[PBE] orthorhombic Ti3ZrSi4 [Pmm2], external pressure of 15 GPa: longest distance from Si to its first shell of neighbours = 2.822 Å, change in volume = -11.14 %
[HSE06] arsenopyrite-type RuAsS: calculated smallest direct gap = 2.068 eV
[MACE-MPA-0+D3(BJ) (machine-learned potential)] rhombohedral Al4P2AsSb [R3m] (remark: without LO-TO splitting): highest zone-center phonon frequency = 459 cm⁻¹
[PBE+D3(BJ)] monoclinic NbBiSe4 [P2/m]: volume = 25 Å³ per atom
[r2SCAN+D3(BJ)] hexagonal AlB5N6 [P-62m] (remark: doubtful): mean electron effective mass = 0.77 electron masses
[r2SCAN] cubic FeLaO3, external pressure of 5 GPa (remark: doubtful): largest spin moment on one atom = 3.480 μB [measured: FeLaO3 (Pnma) at ambient pressure: ordered moment = 4.6 μB (for Fe)]
[PBE] HfSi3O8 [R3m]: formation energy = -2.8 eV per atom
[PET-OMat-S (machine-learned potential)] trigonal ZnSiN2 [P3m1], biaxially strained by +1.5% in the (0001) plane: volume = 11 Å³ per atom
[r2SCAN] hexagonal Mo3TiN4 [P-6m2], biaxially strained by +3% in the (11-20) plane: lattice constant a = 2.901 Å, lattice constant c = 11.67 Å, density = 7.834 g/cm³, mean distance to the nearest neighbour = 2.157 Å, shortest distance from N to its first shell of neighbours = 2.130 Å, longest distance from N to its first shell of neighbours = 2.322 Å
[PBE] ScGa3O6 [R3]: volume = 11 Å³ per atom
[PBEsol] hexagonal Gd2O3 [P-3m1], -1% uniaxial strain parallel to [11-20]: volume = 14 Å³ per atom [measured: unstrained Gd2O3 (Ia-3): volume = 15.70 Å³/atom (diffraction)]
[PBE] TiO2 [P6222], on the lattice of GeO2: lowest optical phonon at the zone centre (negative if imaginary) = -189.6 cm⁻¹
[PBE] trigonal Zn2HgCd3Te6 [P3m1]: volume = 34 Å³ per atom
[GW (G₀W₀@PBE)] 1T-SnSe2 [P-3m1], +1% uniaxial strain along [1-100]: calculated band gap = 0.7 eV [measured: unstrained SnSe2 (P-3m1): band gap = 1.05 eV (approximate value)]
[PBEsol] tetragonal In3Ru [P42/mnm], biaxially strained by +2.4% in the (001) plane (remark: doubtful: the gap is so narrow that the bands may be crossed or inverted): calculated smallest direct gap = 0.586 eV
[LDA] GaY3N4 [P-43m]: volume = 16 Å³ per atom